{"formula": "AgCN", "sg": "R3m", "xc": "TASK", "CBM effective mass [m_e]": 0.62}
{"formula": "Na2AgAuTe2", "sg": "Amm2", "xc": "HSE06", "remark": "doubtful", "calculated band gap [eV]": 0.22}
{"formula": "Fe3PtNi4", "sg": "C2/m", "case": "-4.5% biaxial strain in the (010) plane", "xc": "LDA+SOC", "DOS within ~0.2 eV of EF [states/eV per atom]": 0.999, "highest spin moment of any atom [Bohr magnetons]": 2.564, "largest magnitude of the atomic orbital moment μL [Bohr magnetons]": 0.065}
{"formula": "Ti4WCu3", "sg": "P4/mmm", "xc": "EAM (force field)", "VRH shear modulus G [GPa]": 52.25, "modulus of elasticity (Hill average) [GPa]": 138.7, "elastic tensor component C11 [GPa]": 171.9, "elastic tensor component C12 [GPa]": 117.9, "elastic tensor component C13 [GPa]": 117.9, "elastic tensor component C33 [GPa]": 156.7}
{"formula": "Ca2ScRuO6", "sg": "C2/m", "xc": "MGGAC", "net magnetic moment μ [μB/atom]": 0.30}
{"formula": "Li2SiTe3", "sg": "Imm2", "xc": "TM", "heat of formation [eV/atom]": -0.51}
{"formula": "CeLi2Zn3", "sg": "P6/mmm", "xc": "LDA", "net magnetic moment μ [μB/atom]": 0.15}
{"formula": "MgIn2SiN4", "sg": "I-42m", "xc": "r2SCAN", "Debye temperature from elastic constants [K]": 537.2}
{"formula": "C8H16N2O8S2", "sg": "P-1", "case": "-1.5% uniaxial strain along [001]", "xc": "HSE06+BSE", "lowest direct exciton binding energy [eV]": 2.893}
{"formula": "Rb2GeClBr3", "sg": "Immm", "case": "in the unit cell of Cs2GeClBr3", "xc": "r2SCAN", "remark": "doubtful", "reflectance at 589 nm [%]": 17.31, "589 nm extinction coefficient": 0.592}
{"formula": "PdCuPSeS", "sg": "Cmc2_1", "xc": "SevenNet-0 (machine-learned potential)", "remark": "doubtful: it relaxed to a cell whose proportions differ from the given one's by over 8%", "heat of formation [eV/atom]": -0.32}
{"formula": "SiGe4", "sg": "R-3m", "xc": "HSE06", "V/N [Å³ per atom]": 22.2}
{"formula": "TaCoSi", "sg": "Pnma", "xc": "WC", "V/N [Å³ per atom]": 13.0}
{"formula": "La3RhSe2", "sg": "I4/mmm", "xc": "PBEsol", "bulk modulus B [GPa]": 72}
{"formula": "Ru2PdSi2", "sg": "P4/mbm", "xc": "PET-OMat-S (machine-learned potential)", "elastic tensor component C44 [GPa]": 87.63, "Hill-averaged Poisson ratio": 0.425}
{"formula": "MoPt2", "sg": "Immm", "case": "+2% equibiaxial strain in (010)", "xc": "r2SCAN", "V/N [Å³ per atom]": 15.4, "experiment": "unstrained MoPt2 (Immm): volume 14.77 Å³/atom (diffraction)"}
{"formula": "NbMoRuCo", "sg": "F-43m", "case": "+2.4% uniaxial strain along [111], other dimensions held", "xc": "PBEsol", "orbital contribution to the magnetic moment of the most magnetic element [Bohr magnetons]": 0.065, "strain energy Es [meV atom⁻¹]": 6.484, "axial stress under uniaxial loading (tensile positive) [GPa]": 5.540}
{"formula": "Tl5Br4I", "sg": "C2/m", "case": "-1.5% equibiaxial strain in (001)", "xc": "r2SCAN", "calculated direct gap Eg,dir [eV]": 2.438}
{"formula": "Ca2HFBr2", "sg": "P-4m2", "xc": "r2SCAN", "V/N [Å³ per atom]": 20.5}
{"formula": "CsRbOsO4", "sg": "I-4", "xc": "r2SCAN+rVV10", "CBM effective mass [m_e]": 3.31}
{"formula": "Ti3HfCN3", "sg": "P4/mmm", "case": "+1.5% [110] uniaxial strain", "xc": "r2SCAN", "V/N [Å³ per atom]": 10.4}
{"formula": "Au3Cu3Sn2", "sg": "Pmmm", "xc": "r2SCAN", "lowest ω_opt(Γ) (< 0 if imaginary) [cm⁻¹]": 28.14}
{"formula": "C10H20N6NiO8S2", "sg": "P-1", "case": "under an applied pressure of 1 GPa", "xc": "r2SCAN+D3(BJ)", "calculated band gap [eV]": 1.84}
{"formula": "Co7Ru", "sg": "I4/mmm", "xc": "r2SCAN", "V/N [Å³ per atom]": 11.5}